Within MACE-MPA-0+D3(BJ) (machine-learned potential), Sn3ZnO4 (space group Pmm2) (+3% biaxial strain in the (001) plane) is found to have a mean atomic volume of 19 Å³/atom.

In experiments on BaTiO3 (Pm-3m), the volume is 12.89 Å³/atom (diffraction). cubic barium metatitanate (space group Pm-3m) was studied in PBE+U, where its mean atomic volume equals 13 Å³/atom.

Within PBEsol, Nb3TaP4 (space group Pmm2) is found to have a mean atomic volume of 16 Å³/atom.

Within rev-vdW-DF2, Pb2AlPd3Br2 (space group Imm2) (at 3 GPa) is found to have a mean atomic volume of 22 Å³/atom.

Within r2SCAN, Ga5InSbAs5 (space group P3m1) (+2% (0001) biaxial strain) is found to have a mean atomic volume of 25 Å³/atom.

Measurements on unstrained PtS (P42/mmc) find a volume of 18.36 Å³/atom (diffraction). tetragonal platinous sulfide (+2% (001) biaxial strain) was studied in SevenNet-0 (machine-learned potential), where its mean atomic volume equals 20 Å³/atom.

MgZn3O4 (space group P3m1) was studied in LDA, where its mean atomic volume equals 12 Å³/atom.

Within PBEsol, Al3GaN4 (space group Pm) (+1.2% uniaxial strain parallel to [100]) is found to have a mean atomic volume of 11 Å³/atom.

Within PBE, Al6NP3Sb2 (space group P3m1) is found to have a mean atomic volume of 22 Å³/atom.

Within PBE+U, Cr4EuKAs4 (space group P4/mmm) is found to have a mean atomic volume of 22 Å³/atom.

GaAlNi8La2 (space group P-6m2) was studied in LDA, where its mean atomic volume equals 14 Å³/atom.

Ba4CaZr5O15 (space group Cmmm) (-1% uniaxial strain along [001]) was studied in rigid-ion Morse (force field), where its mean atomic volume equals 15 Å³/atom.

GeSiO4 (space group Cmmm) (-2% uniaxial strain parallel to [100]) was studied in rigid-ion Morse (force field), where its mean atomic volume equals 9 Å³/atom.

Within r2SCAN, AgCuNiSn (space group F-43m) is found to have a mean atomic volume of 15 Å³/atom.

Within PBE, Ir2NbHfO8 (space group C2/m) is found to have a mean atomic volume of 12 Å³/atom.

Within PET-OMat-S (machine-learned potential), In2PI (space group R-3m) (at 4.5 GPa) is found to have a mean atomic volume of 26 Å³/atom.